Calculated properties

compound & space group & case & expt. & method & volume [Å³ per atom] \\
\hline
Hf3ZrGe4Sb4 & I4mm & under 2 GPa & - & HSE06 & 20.3 \\
SnSi3 & P3m1 & - & - & SCAN & 23.3 \\
SrCa3Ge4 & Cm & +2% uniaxial strain parallel to [100] & - & PET-OMAD-S (machine-learned potential) & 25.3 \\
MgSc2CSn & P4/mmm & - & - & HSE06 & 18.0 \\
Tl2ZrF6 & P-3m1 & at 5 GPa & - & r²SCAN & 15.4 \\
BaSr3Ni4Si4 & I4mm & under 3 GPa & - & N12 & 19.4 \\
Ba4Sr2ZrO8 & I4/mmm & - & - & rigid-ion Morse (force field) & 20.1 \\
LiCo2Si & Fm-3m & - & - & SCAN & 9.8 \\
PdIn & R-3m & - & - & PET-OMAD-S (machine-learned potential) & 17.1 \\
Ta2NbAsP2 & Amm2 & - & - & GGA-PBEsol & 16.0 \\
MgCd2F6 & P-31m & - & - & GGA-PBEsol & 13.2 \\
beta-WB & - & +2.4% uniaxial strain parallel to [010] & unstrained WB (I41/amd): volume 10.27 Å³/atom (diffraction) & HISS & 10.2 \\